[DFT-PBEsol] AuTaS3 (Cmcm), at 4 GPa: density of states within about 0.2 eV of the Fermi energy = 0.056 states/eV per atom
[DFT (LDA)] orthorhombic titanium selenide (TiSe) (Pnma): mean atomic volume = 16.4 Å3/atom; vs experiment: volume = 17.56 Å³/atom (diffraction)
[MVS] Hf2Sn3S2Se8 (P3m1): calculated direct gap E_g,dir = 1.770 eV
[vdW-DF2] C20H20F6O4PS12 (P-1): density of states within about 0.4 eV of the Fermi energy = 0.074 states/eV per atom
[DFT-r2SCAN] rhombohedral titanium niobium nitride (TiNbN₂) (R-3m): density of states within about 0.2 eV of the Fermi energy = 0.413 states/eV per atom, mean Fermi speed = 7.313 10⁵ m/s
[r²SCAN+SOC] trigonal lithium samarium silver phosphide (LiSmAg₂P₂) (P-3m1): density of states within about 0.2 eV of the Fermi energy = 0.722 states/eV per atom, max. atomic spin moment m_s = 5.164 μ_B, maximum magnitude of the site-projected orbital moment = 0.953 μ_B
[MACE-MPA-0 (machine-learned potential)] Mo2IrGe2 (P4/mbm): bulk modulus B = 214 GPa
[DFT (LDA)] cubic lead scandium bismuth oxide (Pb₂ScBiO₆) (Fm-3m), on the lattice of Ba2ScBiO6: calculated direct gap E_g,dir = 1.475 eV
[DFT (LDA)] W2VSnTe8 (P3m1): total magnetic moment per atom = 0.04 μ_B/atom
[DFT-r2SCAN] monoclinic calcium niobium sulfide (CaNb₂S₆) (C2/m): bulk modulus B = 47 GPa
[rSCAN] trigonal sodium silver fluoride (Na₂AgF₃) (P-3m1): average electron effective mass = 0.74 m0
[rVV10] monoclinic C₄H₁₂Ag₂N₄O₈Pt (P2₁/c), at 1.5 GPa: mean atomic volume = 9.7 Å3/atom; vs experiment: C4H12Ag2N4O8Pt (P21/c) at ambient pressure: volume = 10.39 Å³/atom (120 K, diffraction)